Experimentally, Ga2AlN3 (alloy, P63mc) has a band gap of 4.09 eV (film, photoluminescence peak). With B3LYP, we obtain for tetragonal Ga2AlN3 (space group I-4m2, No. 119) (at 7.5 GPa) a calculated Eg of 4.49 eV.

Experiment gives unstrained CdSe (hexagonal, P63mc) a band gap of 1.74 eV. Calculations on wurtzite CdSe (space group P63mc) (+3.38% shear strain between [1-100] and [0001]) with HSE06 yield a calculated Eg of 1.53 eV.

In the lab, Zn2GeO4 (R-3) shows a band gap of 4.9 eV (300 K). With GW (G0W0@HSE06), we obtain for tetragonal zinc germanate (Zn2GeO4) (space group I-42m, No. 121) a calculated Eg of 5.02 eV.

With HSE06, we obtain for tetragonal titanium orthosilicate (TiSiO4) (space group I-4, No. 82) (+2% biaxial strain in the (001) plane) a calculated Eg of 5.70 eV.

Calculations on tetragonal Zn3Ga (space group I4/mmm, No. 139) with TM yield a calculated Eg of 0.00 eV.

With HSE06, we obtain for triclinic TlGaCl3F3 (space group P1, No. 1) a calculated Eg of 2.45 eV.

With HISS+SOC, we obtain for cubic Cu3Te (space group Pm-3m, No. 221) a calculated Eg of 0.00 eV.

With HSE12, we obtain for NbCoRuSi2 (space group I-4m2) (on the lattice of NbCoNiSi2) a calculated Eg of 0.00 eV.

With vdW-DF-cx, we obtain for monoclinic SrSn2Sb2 (space group C2/m, No. 12) a calculated Eg of 0.00 eV.

With HSE06, we obtain for tetragonal Mg3Cd2ZnTe6 (space group P-4m2, No. 115) a calculated Eg of 2.37 eV.

As measured, GaN (hexagonal, P63mc) has a band gap of 3.45 eV. Calculations on tetragonal gallium nitride (GaN) (space group P42/mnm, No. 136) with HSEsol yield a calculated Eg of 3.11 eV.

With DD-RSH-CAM+SOC, we obtain for trigonal Zr2SnS3Se3 (space group P3m1, No. 156) a calculated Eg of 0.70 eV.

With r2SCAN+SOC, we obtain for monoclinic Li2ThGeSe4 (space group P2/m, No. 10) a calculated Eg of 1.32 eV.

Calculations on rhombohedral In3Ga2AsBi4 (space group R3m, No. 160) with WC yield a calculated Eg of 0.00 eV.

With OFR2, we obtain for orthorhombic Sc3InB4 (space group Pmmm, No. 47) a calculated Eg of 0.00 eV.

With HSE06, we obtain for BaSrAuSb (space group F-43m) a calculated Eg of 0.93 eV.

With HSE06, we obtain for tetragonal MgSn2S2Se (space group I4/mmm, No. 139) a calculated Eg of 0.84 eV.

With PBEsol+SOC, we obtain for orthorhombic Ti4Co3Cu (space group Pmmm, No. 47) (+4.5% shear strain between [100] and [010]) a calculated Eg of 0.00 eV.

With HISS+SOC, we obtain for tetragonal ZrOSe (space group P4/nmm, No. 129) (on the lattice of ZrOS) a calculated Eg of 1.11 eV.

With HSE06, we obtain for Pb3HgSn2Te6 (space group Amm2) a calculated Eg of 0.00 eV.

Calculations on tetragonal cadmium germanium nitride (CdGeN2) (space group I-42d, No. 122) with CAM-B3LYP yield a calculated Eg of 5.06 eV.

Calculations on MgTiAuZn (space group F-43m) (on the lattice of MgZrAuZn) with r²SCAN yield a calculated Eg of 0.00 eV.

With HSE06, we obtain for cubic MgRuPdIn (space group F-43m, No. 216) (-0.8% biaxial strain in the (111) plane) a calculated Eg of 0.00 eV.

With evGW0@PBEsol, we obtain for rhombohedral NaAlPb2O6 (space group R3, No. 146) a calculated Eg of 1.63 eV.

Calculations on tetragonal AgZn2AlSe4 (space group I-42m, No. 121) with mBJ yield a calculated Eg of 2.37 eV.

With vdW-DF3-opt2, we obtain for tetragonal Pd3Al (space group P4/mbm, No. 127) a calculated Eg of 0.00 eV.

Calculations on monoclinic Zr2TaNbO8F2 (space group P2, No. 3) (+2.25% biaxial strain in the (001) plane) with HSE06 yield a calculated Eg of 4.84 eV.

With SCAN0, we obtain for CaC2-type barium peroxide (+0.75% uniaxial strain along [110]) a calculated Eg of 4.79 eV.

Experimentally, unstrained GaAs (F-43m) has a band gap of 1.42 eV (300 K, bulk). Calculations on zincblende gallium arsenide (space group F-43m, No. 216) (+2% biaxial strain in the (110) plane) with HSE06 yield a calculated Eg of 0.98 eV.

As measured, SiO2 (quartz, P3121) has a band gap of 9.0 eV (approximate). With HISS, we obtain for tetragonal silica (SiO2) (space group I-42d, No. 122) a calculated Eg of 8.55 eV.

With HISS, we obtain for rhombohedral Sn2AsS (space group R-3m, No. 166) (-3.6% uniaxial strain along [11-20], other dimensions held) a calculated Eg of 0.00 eV.

With HSE06+D3(BJ), we obtain for rhombohedral Y3B2 (space group R-3m, No. 166) (on the lattice of Y3C2) a calculated Eg of 0.00 eV.